First-principles data

With DFT-r2SCAN, we obtain for tetragonal LaMg₂Si₂ (P4/mmm, No. 123) a mean atomic volume of 22 Å3/atom.
Calculations on monoclinic Ge₅Sn₃ (Cm, No. 8) (under biaxial strain of +2% in the (001) plane) with DFT-r2SCAN yield a mean atomic volume of 28 Å3/atom.
With PBEsol+D3, we obtain for monoclinic Ca₃F₃N (P2₁/m, No. 11) a mean atomic volume of 15 Å3/atom.
Calculations on MoPt2Ag (P4/mmm) with DFT-HSE06 yield a mean atomic volume of 16 Å3/atom.
Calculations on rhombohedral Ba₂FN (R-3m, No. 166) (under biaxial strain of +2.4% in the (0001) plane) with DFT-r2SCAN (remark: doubtful) yield an ε∞ (isotropic average) of 4.856 and a static refractive index n(0) averaged over directions of 2.204.
Calculations on tetragonal CHN (I4mm) (at 1.5 GPa) with HSE06+D3 yield a mean atomic volume of 12 Å3/atom.
With AM05, we obtain for Rb2CdF2Cl2 (I4/mmm) an average electron effective mass of 0.49 m_e.
With r2SCAN+SOC, we obtain for monoclinic C₂MoTa₂V (Pm, No. 6) a mean atomic volume of 13 Å3/atom.
Calculations on tetragonal CdIn₂MgPt₂ (P-4m2, No. 115) (under biaxial strain of +1% in the (001) plane) with HSEsol yield a mean atomic volume of 21 Å3/atom.
Calculations on Zr6Ti4AgAu (I4/mmm) with DFT-HSE06 (remark: without LO-TO splitting) yield a maximum zone-center phonon frequency (no LO-TO splitting) of 235 cm⁻¹.
With DFT-HSE06, we obtain for orthorhombic GePbSi₆ (Amm2, No. 38) (remark: doubtful: the gap is so narrow that the bands may be crossed or inverted) a theoretical smallest direct gap of 0.507 eV.
With DFT-HSE06, we obtain for monoclinic Co₃Ni₈Pd (C2/m, No. 12) (remark: doubtful: the cell isn't fully relaxed) a mean atomic volume of 12 Å3/atom.
Calculations on nine-layer rhombohedral barium ruthenate (uniaxial strain ε = -1.6% along [0001]) with DFT-r2SCAN (remark: without LO-TO splitting) yield a maximum zone-center phonon frequency (no LO-TO splitting) of 654 cm⁻¹. As measured, unstrained BaRuO3 (9-layer polytype, R-3m) has a highest zone-centre phonon of 625 cm⁻¹ (single crystal, 300 K, Raman scattering).
Calculations on MgZrIrNi (F-43m) with DFT-r2SCAN yield an electronic DOS in a window of about ±0.2 eV centered on the Fermi energy of 0.589 states/eV per atom and a mean magnitude of the group velocity on the Fermi surface of 4.984 10⁵ m/s.
With DFT (LDA), we obtain for AuMgCuZn (F-43m) an electronic DOS in a window of about ±0.2 eV centered on the Fermi energy of 0.262 states/eV per atom and a mean magnitude of the group velocity on the Fermi surface of 12.62 10⁵ m/s.
Calculations on monoclinic Cd₂NaSScSe₃ (Cm, No. 8) with r2SCAN+rVV10 yield an average electron effective mass of 0.32 m_e.
Calculations on monoclinic Be₂SeTe₃Zn₂ (Pm, No. 6) with DFT-PBEsol yield a hole eff. mass (directional harmonic avg.) of 0.323 m_e, a Hill shear modulus of 31.99 GPa, a Young's modulus (Voigt–Reuss–Hill average) of 81.03 GPa, a highest phonon frequency at q = 0 for the cell used in the calculation of 490.6 cm⁻¹, a mixing enthalpy with respect to Pmc21 BeZnTe₂ and Pmc21 BeZnSe₂ of 27.74 meV/atom and a VRH Poisson's ratio of 0.267.
With Stillinger-Weber (force field), we obtain for Cd3HgZnSTe4 (Cm) a Hill shear modulus of 19.79 GPa, a Young's modulus (Voigt–Reuss–Hill average) of 52.28 GPa, a highest phonon frequency at q = 0 for the cell used in the calculation of 387.4 cm⁻¹, a mixing enthalpy with respect to Cm Cd₄ZnSTe₄ and Cm Hg₄ZnSTe₄ of 7.093 meV/atom, a VRH Poisson's ratio of 0.321 and an aggregate compressional wave velocity VP of 3.478 km/s.
Calculations on cubic SeTeTi (F-43m, No. 216) (in the unit cell of HfSeTe) with LAK yield an electronic DOS in a window of about ±0.4 eV centered on the Fermi energy of 0.439 states/eV per atom.
Calculations on Cd3HgSeTe3 (Pmm2) with DFT-r2SCAN (remark: without LO-TO splitting) yield a maximum zone-center phonon frequency (no LO-TO splitting) of 172 cm⁻¹.
With DFT-r2SCAN, we obtain for trigonal Ga₂GeNi₉ (P-3m1, No. 164) an electronic DOS in a window of about ±0.4 eV centered on the Fermi energy of 0.624 states/eV per atom, a spin polarisation in the vicinity of the Fermi level of -45.79 %, a highest phonon frequency at q = 0 for the cell used in the calculation of 295.4 cm⁻¹, a largest local spin magnetic moment μ_spin of 0.300 μB and a mixing enthalpy with respect to Pm-3m Ni₃Ge and Pm-3m Ni₃Ga of -0.165 meV/atom.
Calculations on BaIr (R-3m) (at 2 GPa) with r2SCAN+D3(BJ) yield an electronic DOS in a window of about ±0.2 eV centered on the Fermi energy of 0.673 states/eV per atom, a mean magnitude of the group velocity on the Fermi surface of 3.133 10⁵ m/s and a largest local spin magnetic moment μ_spin of 0.540 μB.
Calculations on tetragonal MgPd₂SrZn (I-4m2, No. 119) with DFT-HSE06 yield an electronic DOS in a window of about ±0.2 eV centered on the Fermi energy of 0.289 states/eV per atom.
Calculations on trigonal Al₂Fe₇ (P-3m1, No. 164) (+3.6% (0001) biaxial strain, out-of-plane dimension fixed) with r2SCAN+rVV10 yield an electronic DOS in a window of about ±0.2 eV centered on the Fermi energy of 0.501 states/eV per atom, a spin polarisation in the vicinity of the Fermi level of -39.04 % and a largest local spin magnetic moment μ_spin of 2.726 μB.
With PET-MAD-S 1.6 (machine-learned potential), we obtain for ZrAg3 (P63/mmc) a ΔEf of 0.0 eV atom⁻¹.
With PET-OMat-S (machine-learned potential), we obtain for tetragonal AlCu₆Rh (P4/mmm, No. 123) a bulk modulus B of 151 GPa.
With DFT-HSE06, we obtain for Sc6As3TeSe2 (C2/m) an electronic DOS in a window of about ±0.4 eV centered on the Fermi energy of 0.349 states/eV per atom and a highest phonon frequency at q = 0 for the cell used in the calculation of 282.2 cm⁻¹.
With DFT-HSE06, we obtain for tetragonal CsMgRbSe₂ (I-4m2, No. 119) a mean atomic volume of 38 Å3/atom.
Calculations on MgYAlSn2 (P3m1) with DFT-HSE06 yield a bulk modulus B of 57 GPa.
With DFT-r2SCAN, we obtain for Ag2ScF5 (Immm) a mean atomic volume of 14 Å3/atom.
With DFT (LDA), we obtain for rhombohedral CdHg₄SeTe₄ (R3m, No. 160) a ΔEf of -0.2 eV atom⁻¹.
With M06-2X, we obtain for GaAl6P7 (R3m) (on the lattice of GaAl6As7) a theoretical VBM–CBM gap of 4.3 eV.